According to r2SCAN meta-GGA, La3ScGe3 (C2/c) has a calculated VBM–CBM gap of 0.00 eV.

At the r2SCAN+rVV10 level, La2GeTe4 (C2/m) shows a calculated VBM–CBM gap of 0.00 eV.

According to r2SCANh, Li3Ag2Al5S10 (Pc) has a calculated VBM–CBM gap of 4.23 eV.

According to G0W0 with spin-orbit coupling, BiAlO3 (P2_1) has a calculated VBM–CBM gap of 4.57 eV.

In the lab, Cd0.5Ca0.5O (alloy, Fm-3m) shows an optical gap of 2.83 eV. According to HSE06 hybrid DFT, CaCdO2 (P4/mmm) has a calculated VBM–CBM gap of 1.79 eV.

According to r2SCAN meta-GGA, TiIr2O6 (Pbcn) (remark: without spin-orbit coupling) has a calculated VBM–CBM gap of 0.09 eV.

In experiments on AlPO4 (phase not stated), the optical gap is 8.1 eV. According to r2SCAN meta-GGA, AlPO4 (Cmcm) has a calculated VBM–CBM gap of 6.14 eV.

At the r2SCAN meta-GGA level, RbSc3In3(NO2)F20 (Pm) shows a calculated VBM–CBM gap of 3.39 eV.

At the HSE06 hybrid DFT level, Cu2GaAl3P2Se4 (C2) shows a calculated VBM–CBM gap of 1.88 eV.

At the DD-r2SCANH with spin-orbit coupling level, CaZr(BO3)2 (R-3) shows a calculated VBM–CBM gap of 8.01 eV.

At the GW (G0W0@r2SCAN) level, Na2Hg2O2(O2) (P-1) shows a calculated VBM–CBM gap of 1.88 eV.

At the HSE06 hybrid DFT level, LaIr2O6 (P-31m) shows a calculated VBM–CBM gap of 0.74 eV.

At the r2SCAN+U level, V6(PO4)4(OH)3F (P1) shows a calculated VBM–CBM gap of 0.45 eV.

According to r2SCAN meta-GGA, Na2Mg6(CO3)7 (P-3c1) has a calculated VBM–CBM gap of 5.41 eV.

At the r2SCAN meta-GGA level, Th2Fe3Si4 (Cmcm) shows a calculated VBM–CBM gap of 0.00 eV.

According to HSE06 hybrid DFT, CuScCr4S8 (F-43m) has a calculated VBM–CBM gap of 2.07 eV.

At the r2SCAN+U level, Fe8Ti3O16 (Cmc2_1) shows a calculated VBM–CBM gap of 0.87 eV.

According to GW (G0W0@r2SCAN), PbHg2F6 (Cmce) has a calculated VBM–CBM gap of 3.75 eV.

Experiment gives NiO (rock salt, Fm-3m) a band gap of 3.7 eV. At the r2SCAN+rVV10 level, NiO (P6_3/mmc) shows a calculated VBM–CBM gap of 2.19 eV.

At the r2SCAN meta-GGA level, Ta4B3 (I4_1/amd) shows a calculated VBM–CBM gap of 0.00 eV.

According to r2SCAN+rVV10, Tl9InTe6 (I4/m) (remark: without spin-orbit coupling) has a calculated VBM–CBM gap of 0.00 eV.

At the r2SCAN meta-GGA level, MnSbO4 (I4_1md) shows a calculated VBM–CBM gap of 0.00 eV.

According to r2SCAN meta-GGA, Ra2BaIrO6 (P-1) has a calculated VBM–CBM gap of 0.78 eV.

According to r2SCAN meta-GGA, Ti2W3C3 (C2/m) has a calculated VBM–CBM gap of 0.00 eV.

According to r2SCAN+rVV10, Ge2Bi5 (P2_1/m) has a calculated VBM–CBM gap of 0.00 eV.

According to r2SCAN+rVV10, Sn3GeTe4 (Pm) has a calculated VBM–CBM gap of 0.24 eV.

At the r2SCAN+U level, Cu2GeO4 (P4_2/mcm) shows a calculated VBM–CBM gap of 1.95 eV.

According to HSE06 hybrid DFT, LaMnAsTe (Pmmn) has a calculated VBM–CBM gap of 0.69 eV.

At the r2SCAN+U level, MgCr(O2)(PO4) (C2/m) shows a calculated VBM–CBM gap of 2.23 eV.

At the r2SCAN meta-GGA level, BaZnPtTe3 (P2_1/m) shows a calculated VBM–CBM gap of 0.23 eV.

At the r2SCAN meta-GGA level, Co4Pd4SnGe3 (Amm2) shows a calculated VBM–CBM gap of 0.00 eV.

At the r2SCAN+rVV10 level, Zr3CO4 (Pnma) shows a calculated VBM–CBM gap of 0.31 eV.